Calculated properties

MoO(PO4) [#85]
functional: r2SCAN
net magnetic moment μ: 0.00 Bohr magnetons per atom

Pa2Os2Ir4B [#139]
functional: r2SCAN
net magnetic moment μ: 0.00 Bohr magnetons per atom

chromium antimony trisulfide [#62]
functional: r²SCAN+rVV10
net magnetic moment μ: 0.60 Bohr magnetons per atom

FeRhF8 [#12]
functional: r²SCAN+U
net magnetic moment μ: 0.30 Bohr magnetons per atom

Ca3CdPb2 [#164]
functional: r2SCAN
net magnetic moment μ: 0.00 Bohr magnetons per atom

L11 CoPt
functional: PBE
net magnetic moment μ: 1.08 Bohr magnetons per atom
observed: CoPt (P4/mmm): net moment = 1.2 μB/atom

ScPtZn2 [#59]
functional: r2SCAN
net magnetic moment μ: 0.00 Bohr magnetons per atom

KGaCr2O8 [#12]
functional: r2SCAN
net magnetic moment μ: 0.00 Bohr magnetons per atom

Pt2HfTe2 [#166]
functional: optB88-vdW
net magnetic moment μ: 0.00 Bohr magnetons per atom

Li2Ba [#141]
functional: r2SCAN
net magnetic moment μ: 0.00 Bohr magnetons per atom

aluminum orthoborate [#60]
functional: r²SCAN0
net magnetic moment μ: 0.00 Bohr magnetons per atom

CeCrB4 [#65]
functional: r2SCAN
net magnetic moment μ: 0.00 Bohr magnetons per atom

NaNbB2O6 [C2/c]
functional: r2SCAN
net magnetic moment μ: 0.00 Bohr magnetons per atom

TlMo6Se6S2 [#148]
functional: r2SCAN
remark: the magnetic order is undecided
net magnetic moment μ: 0.05 Bohr magnetons per atom

Hf2FeOs [#225]
functional: r2SCAN
net magnetic moment μ: 0.00 Bohr magnetons per atom

CsAg2I2Cl [#123]
functional: r²SCAN+rVV10
net magnetic moment μ: 0.00 Bohr magnetons per atom

(H2O2)(Cl2)2 [P21/c]
functional: r²SCAN+D3
net magnetic moment μ: 0.00 Bohr magnetons per atom

Ni5O4(SO4)2 [#12]
functional: r²SCAN+U
remark: the magnetic order is undecided
net magnetic moment μ: 0.00 Bohr magnetons per atom

BaSrTe4 [I422]
functional: PBEsol
net magnetic moment μ: 0.00 Bohr magnetons per atom

anticotunnite sodium sulphide
functional: r²SCAN+rVV10
net magnetic moment μ: 0.00 Bohr magnetons per atom

RbTlTe2 [#140]
functional: r2SCAN
net magnetic moment μ: 0.00 Bohr magnetons per atom

Rh3Pb2S2 [R-3m]
functional: r2SCAN
net magnetic moment μ: 0.00 Bohr magnetons per atom

Tl2Co3O3(SO4)2 [#150]
functional: r2SCAN
net magnetic moment μ: 0.00 Bohr magnetons per atom

low-temperature rhombohedral GaMo4S8
functional: PBE
net magnetic moment μ: 0.08 Bohr magnetons per atom